Calculated properties

hexagonal gallium telluride (space group P6_3/mmc), shear strain of +5.4% between the [11-20] and [1-100] directions
functional: rVV10
remark: without LO-TO splitting
highest zone-center phonon frequency: 265 cm⁻¹
experimental value: GaTe (P63/mmc): highest zone-centre phonon = 287.3 cm⁻¹ (film, 9 nm, Raman)

Ca2PdAl3 (space group R-3m)
functional: r2SCAN
resistivity at 300 K: 14.9 μΩ cm

TiPd2Sb (space group P4/mmm)
functional: HISS
density of states within about 0.2 eV of the Fermi level: 0.348 states/eV per atom
mean Fermi velocity: 4.731 10⁵ m/s

dimolybdenum nitride (Mo2N) (space group R-3m), under 8 GPa
functional: PET-OMat-S (machine-learned potential)
lowest optical phonon at the zone centre (negative if imaginary): 167.3 cm⁻¹

Al2Co3RhNi2 (space group Fmmm)
functional: PBEsol
volume: 11.5 Å³ per atom

PdCuSn2 (space group Fm-3m)
functional: HSE06
density of states within about 0.2 eV of the Fermi level: 0.399 states/eV per atom
mean Fermi velocity: 11.24 10⁵ m/s

lithium perrhenate (LiReO4) (space group I-4)
functional: HSE06
calculated smallest direct gap: 5.924 eV

SnGeSi (space group P-3m1)
functional: PBEsol
remark: without LO-TO splitting
highest zone-center phonon frequency: 407 cm⁻¹

K3Na6As2P (space group Immm), (010)-plane biaxial strain: +3%
functional: PET-OMat-S (machine-learned potential)
lowest optical phonon at the zone centre (negative if imaginary): 20.81 cm⁻¹

Na2Mg2SbAs (space group P4mm), (1+1) SL
functional: PBEsol
bulk modulus: 32 GPa

Rb2PbCd2Te4 (space group C2/m), on the lattice of Rb2PbCd2Se4
functional: r2SCAN
lowest optical phonon at the zone centre (negative if imaginary): 40.26 cm⁻¹

KAgHfF6 (space group P312)
functional: HSE06
bulk modulus: 21 GPa

MgCdPbZnSe4 (space group I-4)
functional: PBEsol
volume: 28.2 Å³ per atom

MgMn3SeTe3 (space group C2)
functional: PBEsol+DMFT
largest lasting moment of a d shell in the paramagnet: 4.807 μB
largest instantaneous moment of a d shell: 4.827 μB

CrW3Si8 (space group C222)
functional: r2SCAN
density: 8.841 g/cm³
mean distance to the nearest neighbour: 2.532 Å
lattice constant a: 7.843 Å
lattice constant b: 8.790 Å
lattice constant c: 4.512 Å
mean distance from Cr to its 10 nearest neighbours: 2.557 Å

Ca2GaSbO6 (space group C2/m)
functional: r2SCAN
formation energy: -2.47 eV per atom

Ge2SSeTe2 (space group Imm2)
functional: PBEsol
formation energy: 0.03 eV per atom

Cd6S5Te (space group Cm)
functional: vdW-DF
mean electron effective mass: 0.11 electron masses

CsCa4As3 (space group P4/mmm)
functional: evGW0@r2SCAN
calculated band gap: 1.61 eV

MgZn3S2Te2 (space group Amm2)
functional: HSE06
mean electron effective mass: 0.18 electron masses

Fr2BaCl4 (space group I4/mmm)
functional: MS0
calculated band gap: 5.13 eV

K2CaZnF6 (space group Fm-3m)
functional: HSE06
formation energy: -3.13 eV per atom

CaZn3SeTe3 (space group R3m), (0001)-plane biaxial strain: +0.8%
functional: r2SCAN
calculated smallest direct gap: 1.787 eV

PdGa2 (space group Fm-3m)
functional: LDA
remark: without LO-TO splitting
highest zone-center phonon frequency: 187 cm⁻¹